Calculations on cubic ZrO2 (space group Fm-3m) with HSEsol yield a cell volume per atom of 10.7 Å³/atom. In the lab, it shows a volume of 11.34 Å³/atom (diffraction).

Calculations on AlB2-type manganese diboride with vdW-DF3-opt2 yield a longitudinal sound velocity of 9.15 km s⁻¹, a transverse acoustic velocity of 5.48 km s⁻¹ and a θ_D of 910 K. In experiments on it, the Debye temperature is 632 K (calorimetric, low-temperature specific heat).

With RPBE, we obtain for shandite-type Sn₂Co₃S₂ a net magnetization of 0.14 μ_B/atom. Experimentally, Sn2Co3S2 (R-3m) has a saturation moment per atom of 0.1243 μB (powder, magnetisation).

With BEEF-vdW, we obtain for MgFe2O4 (space group Imma) a B_0 of 154 GPa. Measurements on MgFe2O4 (spinel, Fd-3m) find a bulk modulus of 170.5 GPa (300 K, powder XRD equation of state).

With rev-vdW-DF2, we obtain for α-dysprosium a cell parameter a of 3.560 Å and a cell length c of 5.561 Å. In the lab, it shows a = 3.585, c = 5.659 Å (hcp, 293 K).

With vdW-DF-cx, we obtain for monoclinic BiBa₆B₃S₁₂ (space group No. 14) a cell volume per atom of 24.7 Å³/atom. When it is measured, the volume is 25.68 Å³/atom (293 K, diffraction).

Calculations on double perovskite AgTlCs₂Br₆ with optB86b-vdW yield a cell volume per atom of 34.2 Å³/atom.

Calculations on Ba3Tb2P4S16 (space group Pbcn) with BLYP yield a cell parameter a of 19.983 Å, a b-axis lattice constant of 10.683 Å and a cell length c of 13.121 Å. In experiments on Ba3Tb2P4S16 (Pbcn), a = 19.113, b = 10.261, c = 12.616 Å (293 K, diffraction, on the paper's own axes).

Calculations on tetragonal SnVRh₂ (space group No. 139) with BLYP yield a cell volume per atom of 16.2 Å³/atom. In the lab, it shows a volume of 15.04 Å³/atom (diffraction).

Calculations on triclinic K₂Mn(SO₄)₂·2H₂O (space group No. 2) with SCAN yield a cell parameter a of 6.504 Å, a b-axis lattice constant of 7.263 Å, a cell length c of 10.639 Å, an α of 72.66 degrees, a β angle of 74.10 degrees and a γ of 69.93 degrees.

Calculations on orthorhombic RhCeAs (space group No. 62) with revPBE+D3 yield a C33 of 231 GPa, a C44 of 61.4 GPa and a C66 of 52.5 GPa.

Calculations on cubic NaI (sodium iodide) (space group No. 225) with r2SCANh yield a highest vibrational frequency at Γ including longitudinal-transverse optical splitting of 173 cm⁻¹ and a ν_LO(Γ) of 173 cm⁻¹. As measured, it has a zone-centre LO phonon of 180 cm⁻¹ (NaCl type, infrared reflection analysis).

Calculations on fcc calcium (space group No. 225) with AM05 yield a B_0 of 17 GPa. Measurements on it find a bulk modulus of 17.2 GPa.

Calculations on Pb2NbO2(SeO3)2Cl (space group P21) with HSE yield a formation energy per atom of -1.45 eV atom⁻¹.

Calculations on triclinic Mo₁₀Ag₆O₃₃ (space group No. 2) with PBE+U (remark: it relaxed far from the starting structure) yield a formation energy per atom of -1.62 eV atom⁻¹.

Calculations on cubic Laves phase Co₂Ta with optB88-vdW yield a spin contribution to the Co magnetic moment of 0.31 μ_B.

With MS2, we obtain for cubic Ga₄Mn (space group No. 229) a formation energy per atom of -0.18 eV atom⁻¹.

With LAK, we obtain for monoclinic zinc tungstate (remark: without LO-TO splitting) a highest phonon wavenumber at q = 0 (without LO–TO splitting) of 905 cm⁻¹. As measured, it has a highest zone-centre phonon of 908 cm⁻¹ (wolframite, monoclinic, powder, 300 K, Raman scattering).

Calculations on perovskite lanthanum scandate (using the r²SCAN-relaxed structure) with G0W0 from r2SCAN, plus r2SCAN's shift by spin-orbit coupling yield a calculated smallest direct band-gap energy E_g,dir of 6.97 eV. In experiments on it, the band gap is 6.0 eV (onset of optical conductivity).

With an optimally tuned hybrid with spin-orbit coupling, we obtain for paraelectric SbSI (space group Pnma) (on the r2SCAN+rVV10 structure) a calculated smallest direct band-gap energy E_g,dir of 2.44 eV. Experiment gives it a smallest direct gap of 1.88 eV (paraelectric, along c, 298 K, E parallel to c, absorption edge).

With vdW-DF2, we obtain for trigonal Cs₃Bi₂Br₉ (cesium bismuth bromide) (space group No. 164) a calculated band gap of 2.38 eV. Experiment gives Cs3Bi2Br9 (P-3m1) a band gap of 2.5 eV.

With QSGW with the vertex, we obtain for rock-salt lead(II) telluride (space group No. 225) (using the r2SCAN-rVV10 relaxed structure) a calculated band gap of 1.21 eV. When PbTe (Fm-3m) is measured, the band gap is 0.3 eV (298 K).

Calculations on fluorite cadmium(II) fluoride (space group No. 225) with HSE (remark: of the electrons alone, at long wavelengths) yield a real part of the refractive index of 1.58 and a double refraction of 0.000. In the lab, CdF2 (Fm-3m) shows a refractive index of 1.56 (C1 (fluorite), at 589 nm).

Calculations on alpha-tin(II) sulfide (space group No. 62) with GGA-PBEsol yield a formation energy per atom of -0.49 eV atom⁻¹. In the lab, it shows a formation enthalpy of -100 kJ/mol (298 K).